Computed values

Al3GaGe4O14 (P1) by SevenNet-l3i5 (machine-learned potential) → volume per atom 12.1 A^3/atom
ZrTi$_{3}$O$_{8}$ (P$\bar{4}$m2, no. 115), neutral Ti vacancy (V$_{\mathrm{Ti}}$) (site 2 of 2), 48 atoms per supercell by r²SCAN → calculated max. energy gap near E$_{F}$ 1.728 eV, calculated energy gap between occupied and unoccupied states 0.000 eV
HfZrTi6Mn4 (I4/mmm) by HSE → electronic density of states near the Fermi level (within about 0.4 eV) 0.606 states/eV per atom, shear modulus (VRH average) 65.95 GPa, aggregate Young's modulus Y (VRH) 171.6 GPa, ν$_{H}$ 0.301, polycrystalline longitudinal sound velocity 5.761 km/s, isotropic aggregate V$_{S}$ 3.074 km/s
ScInAlN3 (P2/m) by vdW-DF-cx → calculated max. energy gap near E$_{F}$ 1.268 eV, calculated energy gap between occupied and unoccupied states 1.268 eV
CuAg$_{2}$O (C2/m, no. 12) by vdW-DF-cx → electronic density of states near the Fermi level (within about 0.4 eV) 0.303 states/eV per atom
Ti$_{5}$Sn$_{3}$ (P6$_{3}$/mcm, no. 193), Mn-on-Ti substitution (Mn$_{\mathrm{Ti}}$) (15-fold site), substituted fraction x = 1/20 by HSE03 → electronic density of states near the Fermi level (within about 0.4 eV) 0.568 states/eV per atom, electron spin polarization in an energy window around E$_{F}$ 1.95 %, net spin magnetic moment per cell 4.591 μ_B, largest on-site spin moment 4.365 μ_B
BaCuSn (P6$_{3}$/mmc, no. 194), Au-on-Cu substitution (Au$_{\mathrm{Cu}}$), substituted fraction x = 1/8 by PET-OMat-S (machine-learned potential) → ΔE$_{sub}$ -1.04 eV
TaPd$_{5}$Al$_{4}$ (P4/mmm, no. 123), (101) facet, film thickness 11.6 Å by rev-vdW-DF2 → work function Φ 4.33 eV
Sr3HfRu2O9 (P-3m1) by r²SCAN → net magnetic moment μ 0.27 μB/atom
ZrTe2 (C2/m) by r²SCAN → ΔE$_{f}$ -0.96 eV/atom; vs expt.: ZrTe2 (P-3m1): formation enthalpy -294.1 kJ/mol (powder, 298.15 K, fluorine combustion calorimetry)
SrCuMnSe3 (P21/m) by EV93 → electronic density of states near the Fermi level (within about 0.4 eV) 0.461 states/eV per atom, electron spin polarization in an energy window around E$_{F}$ 77.73 %, largest on-site spin moment 3.949 μ_B
Nb$_{3}$Mo$_{13}$ (Amm2, no. 38), Mn-on-Mo substitution (Mn$_{\mathrm{Mo}}$) (site 6 of 7), substituted fraction x = 1/26 by GGA-PBEsol → ΔE$_{sub}$ 0.55 eV
Nb6MnRh (Pm-3), Ir substituting for Rh, 1 in 4 by HSE → electronic density of states near the Fermi level (within about 0.4 eV) 0.577 states/eV per atom
wurtzite cadmium telluride, Si-on-Te substitution (Si$_{\mathrm{Te}}$), substituted fraction x = 1/18 by GGA-PBEsol → calculated max. energy gap near E$_{F}$ 0.544 eV, calculated energy gap between occupied and unoccupied states 0.000 eV; vs expt.: CdTe (P63mc): band gap 1.47 eV (film, UV-Vis absorption)
VRuIrGa (F$\bar{4}$3m, no. 216), (110) facet, film thickness 6.4 Å by r²SCAN → work function Φ 4.80 eV
Zr$_{2}$RuRh (Amm2, no. 38) by r2SCAN+rVV10 (remark: doubtful: the cell and its end members may not have kept one structure) → mixing energy relative to ZrRh and ZrRu in the Cmcm structure -19.63 meV/atom